First-principles data

sodium lithium fluoride NaLi$_2$F$_3$ (No. 11); PBEsol; ρ: 2.691 g/cm3; average nearest-neighbour interatomic distance: 2.017 Å; cell parameter along the b axis: 2.957 Å; unit-cell parameter c: 7.315 Å; lattice angle β of the conventional cell: 90.89 deg
Mg6CdS7 (R-3m); PBE; ρ: 3.135 g/cm3; average nearest-neighbour interatomic distance: 2.625 Å; lattice parameter a: 3.722 Å; unit-cell parameter c: 63.93 Å; average of the 6 shortest interatomic distances from the Cd site: 2.718 Å
Al3Sn (I4/mmm); PET-OMat-S (machine-learned potential); formation energy: 0.13 eV/atom
ordered Hf$_{0.25}$Zr$_{0.75}$O$_2$ (No. 121), biaxially strained by +2.25% in the (001) plane; PBE; calculated direct gap E$_g$,dir: 3.856 eV
Au8WSSe6 (P3m1); r2SCAN; near-Fermi-level density of states (DOS, window half-width ≈ 0.4 eV): 0.691 states/eV per atom
strontium hafnium zirconium oxide Sr$_3$HfZr$_2$O$_9$ (No. 65); LDA; electron effective mass m*: 0.48 m_e
Heusler SnMnNi$_2$ (No. 225), biaxially strained by +1.6% in the (111) plane; rSCAN; near-Fermi-level density of states (DOS, window half-width ≈ 0.2 eV): 0.512 states/eV per atom; mean carrier speed at the Fermi energy: 5.643 10⁵ m/s; spin polarization P close to the Fermi level: -22.65 %; max. atomic spin moment m$_s$: 3.865 Bohr magnetons
NbSi2C3 (I-4m2), -2% uniaxial strain along [001]; PET-OMat-S (machine-learned potential); mean atomic volume: 11.7 Å³ per atom
WGeSiO6 (P2); PBE; average of the 4 shortest interatomic distances from the W site: 1.880 Å
Pb$_2$Si$_3$C$_3$Sn$_2$ (No. 160); rev-vdW-DF2; mean atomic volume: 18.8 Å³ per atom
ordered In$_{0.25}$Ga$_{0.25}$Al$_{0.5}$Sb (No. 6), [001] axis strained uniaxially by -1.5%; PBE0@PBE; calculated direct gap E$_g$,dir: 1.352 eV
MoVP2Br2 (P-6m2), on the lattice of MoVP2Cl2; rev-vdW-DF2; near-Fermi-level density of states (DOS, window half-width ≈ 0.2 eV): 0.878 states/eV per atom
Cu-Co-Al compound Cu$_2$CoAl (No. 156); PBEsol (remark: doubtful); max. atomic spin moment m$_s$: 1.031 Bohr magnetons
hexagonal close-packed elemental ruthenium, under 8 GPa; revTPSS; mean atomic volume: 13.2 Å³ per atom; vs lab value: Ru (P63/mmc) at ambient pressure: volume = 13.57 Å³/atom (diffraction)
briartite (FeCu$_2$GeS$_4$), [001] axis strained uniaxially by +1.6%; PBE (remark: not the ground state); mean atomic volume: 18.9 Å³ per atom; vs lab value: unstrained FeCu2GeS4 (I-42m): volume = 18.63 Å³/atom (diffraction)
LiBaV2O6 (P4/mmm); PBE+U; max. atomic spin moment m$_s$: 0.710 Bohr magnetons
Ag$_6$CTe (No. 187); PBE; ρ: 8.298 g/cm3; average nearest-neighbour interatomic distance: 2.486 Å; lattice parameter a: 4.654 Å; unit-cell parameter c: 8.395 Å; average of the 5 shortest interatomic distances from the Te site: 2.755 Å
B2 nickel monoaluminide (No. 221); PBE; near-Fermi-level density of states (DOS, window half-width ≈ 0.2 eV): 0.426 states/eV per atom; mean carrier speed at the Fermi energy: 6.892 10⁵ m/s
scandium orthotantalate (ScTaO$_4$) (No. 65); SCAN; calculated direct gap E$_g$,dir: 2.940 eV
beta-quartz germanium(IV) oxide, under 12 GPa; PBEsol; electron effective mass m*: 0.41 m_e
SrTaRu2Si2 (P4mm); MACE-MPA-0 (machine-learned potential); bulk modulus: 72 GPa
zirconium disulphide (ZrS$_2$) (No. 164); r2SCAN; calculated VBM–CBM gap: 0.95 eV; vs lab value: band gap = 1.7 eV
ordered Ba$_{0.5}$Sr$_{0.5}$TiO$_3$ (No. 25), under 9 GPa; PBEsol; mean atomic volume: 11.6 Å³ per atom
ordered Hf$_{0.5}$Ti$_{0.5}$Sn$_{0.5}$Si$_{0.5}$O$_4$ (No. 119), under 12 GPa; PBEsol; m$_h$* (harmonic average over directions): 1.383 m_e
Sc2InGaSe6 (R3); GW (G0W0 from PBE); calculated direct gap E$_g$,dir: 1.545 eV
MgPb$_2$SSe$_2$ (No. 71), biaxially strained by +1% in the (010) plane; PBE; E$_{strain}$: 2.307 meV per atom; average in-plane stress (σ$_{xx}$ + σ$_{yy}$)/2 (tensile > 0): 1.266 GPa
ScInN2 (R-3m), +1.6% biaxial strain in the (0001) plane; PBEsol; mean atomic volume: 12.1 Å³ per atom
titanium nickel silicide TiNiSi$_2$ (No. 123), [001] axis strained uniaxially by +0.8%; PBEsol; near-Fermi-level density of states (DOS, window half-width ≈ 0.2 eV): 0.485 states/eV per atom; mean carrier speed at the Fermi energy: 4.251 10⁵ m/s; E$_{strain}$: 0.470 meV per atom; tension-positive uniaxial stress: 1.653 GPa
lithium magnesium borate (LiMgBO$_3$) (No. 15); r2SCAN+rVV10; calculated direct gap E$_g$,dir: 5.537 eV
ordered InP$_{0.25}$As$_{0.5}$Sb$_{0.25}$ (No. 25); PET-OMat-S (machine-learned potential); Debye temperature Θ$_D$ from the average sound velocity: 231.5 K
ordered CdTe$_{0.75}$Se$_{0.25}$ (No. 221); PBEsol; bulk modulus: 59 GPa
Al6P2As3Sb (Cm), -0.8% uniaxial strain along [001]; PET-MAD-S 1.6 (machine-learned potential) (remark: without LO-TO splitting); maximum zone-center phonon frequency (no LO-TO splitting): 402 cm-1